DFT results

trirutile cobalt(II) antimonate / optB86b-vdW / a-axis length: 4.685 Å / c-axis lattice parameter: 9.451 Å [experiment: a = 4.64, c = 9.25 Å (trirutile)]
CuSe3Br (space group Pmna, orthorhombic) / DFT (LDA) / a-axis length: 14.085 Å / b lattice parameter: 4.376 Å / c-axis lattice parameter: 7.478 Å [experiment: a = 14.363, b = 4.488, c = 7.696 Å (diffraction, on the paper's own axes)]
Na2Zn3Se4O12 (space group C2/c, monoclinic) / revTPSS / a-axis length: 12.361 Å / b lattice parameter: 6.751 Å / c-axis lattice parameter: 14.630 Å / lattice parameter β: 89.87 °
Re2Al (space group I4/mmm) / r²SCAN0 / a-axis length: 2.977 Å / c-axis lattice parameter: 9.446 Å [experiment: a = 2.98, c = 9.58 Å (powder)]
CdCl2 (space group R-3m) / PBE+D3 / a-axis length: 3.856 Å / c-axis lattice parameter: 17.578 Å [experiment: a = 3.854 Å (CdCl2 type)]
cubic silicon diphosphide / vdW-DF-cx / a-axis length: 5.715 Å [experiment: a = 5.707 Å (298 K, diffraction)]
NbCuK2S4 (space group Fddd, orthorhombic) / r²SCAN+D3 / a-axis length: 5.522 Å / b lattice parameter: 12.935 Å / c-axis lattice parameter: 22.824 Å [experiment: a = 5.585, b = 13.132, c = 23.126 Å (diffraction, on the paper's own axes)]
C15 Mo2Hf / HSEsol / a-axis length: 7.476 Å [experiment: a = 7.562 Å (MgCu2 type)]
Ta2Rb3AsS11 (space group Cc, monoclinic) / hybrid DFT (HSE06) / a-axis length: 14.636 Å / b lattice parameter: 13.391 Å / c-axis lattice parameter: 9.859 Å / lattice parameter β: 97.90 °
CaB3O3(OH)5·4H2O (space group P2_1/c, monoclinic) / rVV10 / a-axis length: 8.384 Å / b lattice parameter: 11.423 Å / c-axis lattice parameter: 10.932 Å / lattice parameter β: 113.27 °
Li2SO4·H2O (space group P21) / SCAN / a-axis length: 5.441 Å / b lattice parameter: 4.797 Å / c-axis lattice parameter: 8.101 Å / lattice parameter β: 106.85 ° [experiment: a = 5.448, b = 4.834, c = 8.141 Å (single crystal, 90 K, single-crystal X-ray diffraction, on the paper's own axes)]
Ca2AlNbO6 (space group P21/c) / DFT (r2SCAN) / a-axis length: 5.360 Å / b lattice parameter: 5.425 Å / c-axis lattice parameter: 9.296 Å / lattice parameter β: 125.08 ° [experiment: a = 5.378, b = 5.416 Å (diffraction, on the paper's own axes)]